Calculated properties

Compound; Space group; System; Theory; Remark; Result; lab value
TaCrMo2P4; Pmm2; -; r²SCAN; -; DOS within ~0.2 eV of E_F 0.436 states/eV per atom; -
Ag2GeO3; #36; -; MACE-MPA-0 (machine-learned potential); -; volume per atom 15.0 Å^3/atom; -
monoclinic InSe; -; -; DFT-LDA; -; calculated minimum direct band gap 0.875 eV; InSe (rhombohedral, R3m): smallest direct gap = 1.35 eV
ordered CdSe0.5Te0.5; #166; uniaxial strain ε = -1.2% along [0001]; PET-OMAD-S (machine-learned potential); -; volume per atom 24.5 Å^3/atom; -
Na2V2O3S3; R3m; -; SevenNet-l3i5 (machine-learned potential); without LO-TO splitting; top zone-centre optical mode 782 1/cm; -
La8N4Te3Se3; #6; -; MACE-MPA-0 (machine-learned potential); without LO-TO splitting; top zone-centre optical mode 443 1/cm; -
strontium hafnium titanium oxide Sr2HfTiO6; #87; (110) plane strained biaxially by +1%; GGA-PBEsol; -; volume per atom 12.8 Å^3/atom; -
ordered W0.5Mo0.5O3; #63; ordering with Cmcm symmetry, 67% of pairs unlike; PET-OMAD-S (machine-learned potential); -; volume per atom 14.0 Å^3/atom; -
ordered In0.5Al0.5N; #33; uniaxial strain ε = +2% along [010]; MACE-MPA-0 (machine-learned potential); -; volume per atom 13.1 Å^3/atom; -
wurtzite GaAs; P63mc; -; GGA-PBEsol; -; volume per atom 22.7 Å^3/atom; GaAs (F-43m): volume = 22.59 Å³/atom (diffraction)
Al8BSi5; #166; -; GGA-PBEsol; -; volume per atom 19.6 Å^3/atom; -
CaZnSeTe; #160; under an applied pressure of 1.5 GPa; GGA-PBEsol; -; volume per atom 23.8 Å^3/atom; -
barium zirconium tin oxide Ba3ZrSn2O9; #123; -; GGA-PBEsol; -; "unit-cell parameter a 4.162 Å; unit-cell edge length c 12.41 Å; ρ_calc 6.831 g/cm³; nearest-neighbor distance averaged over all atoms 2.241 Å; d_min(Sn–first shell) 2.055 Å; maximum first-shell Sn–neighbour separation r_max 2.081 Å"; -
ordered Mg0.2Zn0.8S; #160; -; GGA-PBE; -; CBM effective mass 0.18 m_0; -
hafnium tantalum carbide HfTa5C6; #164; -; PET-OMat-S (machine-learned potential); -; volume per atom 11.4 Å^3/atom; -
Ag4CuNiSn2 intermetallic; #6; -; PET-OMat-S (machine-learned potential); -; ΔE_f 0.03 eV per atom; -
NaBr2F; P4/mmm; -; DFT-LDA; -; ΔE_f -1.46 eV per atom; -
scandium gallium aluminum oxide ScGa2AlO6; #146; -; GGA-PBE; -; "G_VRH 87.39 GPa; Young's modulus E in the Hill approximation 227.4 GPa; C11 345.1 GPa; C12 157.8 GPa; C13 106.8 GPa"; -
yttrium indium aluminum nitride YInAl2N4; #47; -; GGA-PBEsol; -; volume per atom 11.3 Å^3/atom; -
ZnIn2Se4; Aem2; +2.4% biaxial strain in the (001) plane; GGA-PBEsol; -; calculated minimum direct band gap 0.804 eV; unstrained ZnIn2Se4 (phase not stated): smallest direct gap = 2.0 eV
CoPt2Ni intermetallic; #65; (010) plane strained biaxially by +2%; GGA-PBE; -; "DOS within ~0.2 eV of E_F 1.315 states/eV per atom; average Fermi velocity 2.812 10⁵ m/s; DOS spin polarization near E_F -67.89 %; maximum site-projected spin moment 1.984 μ_B; total energy per atom referenced to zero strain 8.540 meV per atom; average in-plane stress (tensile positive) 4.780 GPa"; -
gold bismuth niobium oxide AuBiNb2O6; #25; (100) plane strained biaxially by -4.5%; PET-MAD-S 1.6 (machine-learned potential); -; volume per atom 12.7 Å^3/atom; -
tetragonal perovskite SrRuO3; #140; -; rev-vdW-DF2; -; net magnetic moment μ 0.36 μB per atom; SrRuO3 (GdFeO3-type orthorhombic perovskite, Pnma): saturation moment per atom = 0.32 μB (approximate)
L21 Ni2ZnGe; -; under an applied pressure of 1.5 GPa; PBE+SOC; -; "DOS within ~0.2 eV of E_F 0.464 states/eV per atom; average Fermi velocity 6.490 10⁵ m/s"; -